L12 Ni3Ge (#221) was studied in GGA-PBEsol, where its volume per atom equals 11.0 Å³/atom.
hexagonal WMoSe4 (#187) was studied in DFT-LDA, where its calculated Eg equals 0.74 eV. Experimentally, Mo0.5W0.5Se2 (monolayer, P63/mmc) has an optical gap of 1.65 eV (monolayer, 12 K, photoluminescence).
Within MACE-MPA-0+D3(BJ) (machine-learned potential), Mg2LaTaO6 (C2/m) (remark: without LO-TO splitting) is found to have a maximum zone-center phonon frequency (no LO-TO splitting) of 779 cm⁻¹.
Within GGA-PBE, trigonal MgZnSe2 (#156) (+1% [1-100] uniaxial strain) is found to have a volume per atom of 25.4 Å³/atom.